Computed values

According to GGA-PBEsol, hexagonal Sn3N4 (P6_3, hexagonal) has a volume of 16.6 Å³/atom.
According to DFT-LDA, hexagonal LaRh3Si2 (P6/mmm, hexagonal) has a volume of 16.1 Å³/atom.
According to GGA-PBE, Hf2Ta (P-3m1) (at 1 GPa) has a volume of 21.0 Å³/atom.
At the GGA-PBE level, tetragonal ordered Cs0.5Rb0.5 (P4/mmm, tetragonal) (+2% equibiaxial strain in (100)) shows a volume of 106.6 Å³/atom.
At the GGA-PBE level, tetragonal Nb2CN (P4/nmm, tetragonal) shows a volume of 11.0 Å³/atom.
According to MACE-MPA-0 (machine-learned potential), cubic BaCaFeNbO6 (F-43m, cubic) has a volume of 13.2 Å³/atom.
According to rev-vdW-DF2, 1T-TiSe2 (+2% equibiaxial strain in (0001)) has a volume of 22.0 Å³/atom. In experiments on unstrained TiSe2 (P-3m1), the volume is 21.80 Å³/atom (diffraction).
At the DFT-LDA level, orthorhombic Ti4CN3 (Cmmm, orthorhombic) (+2% equibiaxial strain in (001)) shows a volume of 9.5 Å³/atom.
At the PET-OMat-S+D3(BJ) (machine-learned potential) level, rhombohedral Sc2O3 (R3m, rhombohedral) (ε_[1-100] = +1%, uniaxial) shows a volume of 12.3 Å³/atom. Experimentally, unstrained Sc2O3 (Ia-3) has a volume of 11.92 Å³/atom (diffraction).
At the MACE-MPA-0 (machine-learned potential) level, Al2TaNbO8 (Immm) shows a volume of 10.7 Å³/atom.
According to GGA-PBE, trigonal Mo2Ti2CN3 (P3m1, trigonal) has a volume of 10.1 Å³/atom.
At the SevenNet-l3i5 (machine-learned potential) level, hexagonal Sc2InGaO6 (P-6m2, hexagonal) (under 6 GPa) shows a volume of 12.0 Å³/atom.
According to GGA-PBEsol, cubic OsNi2Si (Fm-3m, cubic) has a volume of 11.7 Å³/atom.
According to PET-OMAD-S (machine-learned potential), rhombohedral ordered Sn0.5Ge0.5S (R3m, rhombohedral) has a volume of 21.4 Å³/atom.
According to PET-MAD-S 1.6 (machine-learned potential), orthorhombic TlPbI3 (Cmcm, orthorhombic) has a volume of 42.2 Å³/atom. Experiment gives TlPbI3 (Cmcm) a volume of 40.81 Å³/atom (diffraction).
At the r²SCAN level, Ni2InSb (Fm-3m) (at 4 GPa) shows a volume of 15.4 Å³/atom.